Computed values

Task: estimate the derived from HSE06+D3, and from the study of doping limits (r2SCAN+rVV10, against HSE06's band edges) result for MgGa2Te2S2 (#166).
Answer: span between the two doping limits 1.73 eV

Task: estimate the r2SCAN result for Zr3Cu3O (#227).
Answer: bulk modulus 155 GPa

Task: estimate the r2SCAN result for the (10-11) Cs2Pt(BrO3)6 surface (#148).
Answer: adsorption energy of H2O on a metal or metalloid ion -0.52 eV, adsorption energy of CO on a metal or metalloid ion -0.13 eV and adsorption energy of CO on a metal or metalloid ion less that of H2O 0.39 eV

Task: estimate the r2SCAN0 result for Mg7NiSc16O32 (#215).
Answer: density 3.67 g/cm³ and energy above competing phases 63 meV/atom

Task: estimate the r2SCAN+rVV10 result for RbHCl2 (#140).
Answer: magnetic moment 0.00 μB/atom

Task: estimate the HSEsol result for K7Ca8Bi8MgCl48 (#1).
Answer: volume 31.1 Å³/atom

Q: What does r2SCAN give for Lu12Ta3MoO28 (#1)?
A: The bulk modulus is 157 GPa.

Q: What does r2SCAN give for NiCuBi2 (#164)?
A: The density is 11.05 g/cm³, the energy above competing phases is 59 meV/atom, the cohesive energy is 3.22 eV/atom and the states at Fermi level is 0.39 per eV per atom.

Task: estimate the TASK result for α-Al2O3 (R-3c).
Answer: calculated excess of the least direct gap over the band gap in TASK 0.00 eV

Q: What does r2SCAN+rVV10 give for Cs3Te2S (#12)?
A: The density is 4.04 g/cm³, the energy above competing phases is 75 meV/atom and the cohesive energy is 2.79 eV/atom.

Q: What does r2SCAN give for TmMn4Al8 (#139) (remark: 4f levels left out)?
A: The calculated band gap is 0.00 eV.

Q: What does r2SCAN give for the (101) LaCu surface (#62) (remark: on (101), with the saddle 0.09 eV below the gas)?
A: The barrier to splitting gaseous NH3 in r2SCAN is 0.00 eV.

Q: What does r2SCAN give for Ca3Si8P14 (#14)?
A: The formation energy is -0.49 eV/atom.

Task: estimate the r2SCAN result for the neutral Ca vacancy in CaPd2In7 (#139).
Answer: change of the net moment by a vacancy 0.00 μB

Q: What does G0W0 from r2SCAN (with r2SCAN's spin-orbit coupling added) give for Ag2S (Cmcm)?
A: The calculated excess of the least direct gap over the band gap by G0W0 with spin-orbit coupling is 0.12 eV.

Task: estimate the r2SCAN result for the (131) surface of Ti5TaN6 (C2/m) (remark: on (131), with the saddle 0.37 eV below the gas).
Answer: barrier to splitting gaseous H2O in r2SCAN 0.00 eV

Task: estimate the r2SCAN+D4 result for WTeSe (#12).
Answer: shear modulus 23 GPa and Young's modulus 59 GPa

Q: What does HSE06 give for BaHfN2 (#129)?
A: The calculated least direct gap is 2.32 eV.
As measured, it has a smallest direct gap of 2.18 eV (298 K, diffuse reflectance).

Q: What does r2SCAN give for MgCd2Te3 (#9)?
A: The calculated band gap is 1.76 eV.

Q: What does r2SCAN give for the (11-20) Zr6FeTe2 surface (#189)?
A: The surface energy is 1.30 J/m2.

Q: What does r2SCAN give for the (101) SrNiSn3 surface (#107) (spin polarization neglected)?
A: The surface energy is 0.72 J/m2.

Q: What does r2SCAN+rVV10 give for the (001) MgHg2CdSe4 surface (#121)?
A: The adsorption energy of H2O by the try's functional is -0.51 eV.

Task: estimate the r2SCAN+rVV10 result for Mg8Cd16Zn7CoSe32 (I-4).
Answer: formation energy -0.91 eV/atom

Q: What does r2SCAN give for a F interstitial in Ta3B2 (#127)?
A: The binding energy of one added F atom is -1.31 eV, the volume that one added F atom takes up is 11.1 Å³ and the change of the cell's net moment with one F atom added is 0.00 μB.

Q: What does r2SCAN give for TiTa5C3 (C2/m)?
A: The volume is 13.8 Å³/atom.

Task: estimate the r2SCAN result for GdRh3 (#221).
Answer: bulk modulus 172 GPa

Q: What does r2SCAN give for ThCu3 (#63)?
A: The formation energy is -0.15 eV/atom.

Q: What does the study of doping limits (r2SCAN+rVV10, against HSE06's band edges) give for GaAlP2 (#115)?
A: The n-type doping limit below the conduction-band bottom is -0.50 eV, the p-type doping limit above the valence-band top is -0.27 eV and the higher doping limit is -0.27 eV.

Q: What does HSE06 give for Ba2ZnO3 (C2/c)?
A: The calculated least direct gap is 4.42 eV and the calculated band gap with spin-orbit coupling is 4.41 eV.

Task: estimate the r2SCAN+rVV10 result for the (10-1) surface of Cs2Sb3Te6 (C2/m).
Answer: surface energy 0.24 J/m2

Task: estimate the RPBE result for the (010) CsYZnTe3 surface (#63) (remark: relaxed again to a volume 9% larger than its try's).
Answer: adsorption energy of H by RPBE 1.61 eV

Q: What does r2SCAN give for L21 Cu2TiIn?
A: The volume is 14.9 Å³/atom.
In the lab, Cu2TiIn (Fm-3m) shows a volume of 15.05 Å³/atom (diffraction).